Simulation summary

compound & space group & case & method & result & experimental value \\
\hline
β-zirconium monosilicide & Cmcm & - & r2SCAN meta-GGA & lattice constant a 3.773 Å; lattice constant b 9.945 Å; lattice constant c 3.757 Å & a = 3.752, b = 9.9, c = 3.749 Å (powder, Debye-Scherrer X-ray diffraction, on the paper's own axes) \\
rhombohedral Na2ZrTeO6 & R-3 & - & r2SCAN meta-GGA & lattice constant a 5.521 Å; lattice constant c 13.61 Å & - \\
rhombohedral Ti2GeN & R-3m & - & r2SCAN meta-GGA & lattice constant a 3.032 Å; lattice constant c 19.52 Å; density 5.846 g/cm³; mean distance to the nearest neighbour 2.250 Å; shortest distance between two atoms 2.083 Å & - \\
Zr3Ta2AlC2 & P3m1 & Cd substituting for Al, 1 in 4 & r2SCAN meta-GGA & lattice constant a 3.203 Å; lattice constant c 15.08 Å; mean distance from the doped site to its 12 nearest neighbours 3.103 Å; change in volume per atom 0.919 % & - \\
monoclinic titanium ruthenium oxide (TiRuO3) & P21/m & Ti-site Cd, 1 out of 8 & r2SCAN meta-GGA & lattice constant a 5.501 Å; lattice constant b 3.091 Å; lattice constant c 7.078 Å; change in volume per atom -0.287 % & - \\
orthorhombic lutetium aluminum silicide (LuAlSi) & Cmcm & - & r2SCAN meta-GGA & lattice constant a 3.947 Å; lattice constant b 9.999 Å; lattice constant c 5.578 Å & a = 3.96, b = 10.049, c = 5.607 Å (295 K, powder X-ray diffraction, on the paper's own axes) \\
orthorhombic hafnium platinum aluminum antimonide (Hf2Pt2AlSb) & Fdd2 & Hf-site Y, 1 out of 8 & r2SCAN meta-GGA & lattice constant a 8.904 Å; lattice constant b 8.929 Å; lattice constant c 12.59 Å; mean distance from the doped site to its 10 nearest neighbours 3.032 Å; change in volume per atom 1.712 % & - \\
cubic tungsten dinitride & Fd-3m & W-site Mo, 1 out of 8 & r2SCAN meta-GGA & lattice constant a 8.500 Å; mean distance from the doped site to its 4 nearest neighbours 1.835 Å; change in volume per atom -0.131 % & - \\
rhombohedral Sc2AsTe & R-3m & - & r2SCAN meta-GGA & lattice constant a 3.982 Å; lattice constant c 20.04 Å & - \\
Ga3N2P & Cm & Si substituting for N (site 3 of 4), 1 in 12 & r2SCAN meta-GGA & lattice constant a 12.75 Å; lattice constant b 3.462 Å; lattice constant c 8.200 Å; mean distance from the doped site to its 4 nearest neighbours 2.304 Å; change in volume per atom 4.174 % & - \\
monoclinic ordered GaTe0.5S0.5 & Cm & - & r2SCAN+D3(BJ) & lattice constant a 16.56 Å; lattice constant b 3.864 Å; lattice constant c 10.38 Å & - \\
tetragonal Mg3Pt12Au intermetallic & P4/mmm & Mg-site Zn (site 1 of 2), 1 out of 6 & r2SCAN meta-GGA & lattice constant a 3.943 Å; lattice constant c 15.72 Å; mean distance from the doped site to its 12 nearest neighbours 2.762 Å; change in volume per atom -0.316 % & - \\